Computed values

crystal; space group; experiment; method; atomic volume [A^3/atom]
NaSbSr; F-43m, cubic; -; r²SCAN; 37.0
RhPSe; P213; -; r²SCANh; 16.3
Ca2Cs2O6Te; C2/m, monoclinic; -; r²SCAN; 18.7
O6P2Pb; P-1, triclinic; O6P2Pb (P21/c): volume = 13.91 Å³/atom (diffraction); r²SCAN+rVV10; 13.9
Ca5F38Ge2Ti5; P-1, triclinic; -; r²SCAN+U; 15.5
MnPO4·6H2O; Cc, monoclinic; -; r²SCAN+U+rVV10; 7.8
K2BeH4; P-3m1; -; PBE; 16.2
As2BaCaSr; P21/m, monoclinic; -; r²SCAN; 34.8
CHP; I4mm; -; r²SCAN+D4; 19.6
Ba3S5Ta; P63/mcm, hexagonal; -; r²SCAN+rVV10; 25.4
FeNa3O4; Pmn21, orthorhombic; -; r²SCAN+U; 14.3
zircon-type HfO4Si; -; volume = 10.73 Å³/atom (diffraction); r²SCAN; 10.8
BiLi3S4; I-42m, tetragonal; -; HSE06; 22.4
SrCa3Sn2; I-42d; -; r²SCAN; 37.5
As2CsTa; C2/c, monoclinic; -; r²SCAN+rVV10; 35.9
AlNbTc; Cmcm, orthorhombic; -; r²SCAN; 15.7
C4GeTa5; P-6m2, hexagonal; -; r²SCAN; 12.3
TbO(OH); P21/m; -; r²SCAN; 11.2
Ti5Sn2S12; C2/m; -; r²SCAN+rVV10; 20.9
BrNbS; P21/m, monoclinic; -; r²SCAN+rVV10; 22.1
ILaO; P4/nmm, tetragonal; volume = 26.12 Å³/atom (diffraction); r²SCAN+rVV10; 26.3
Co2Sc3F15; P2/m; -; r²SCAN+U; 15.9
Po2S; R3m, rhombohedral; -; r²SCAN+rVV10; 31.6
CsInSe2; Immm, orthorhombic; -; r²SCANh; 39.3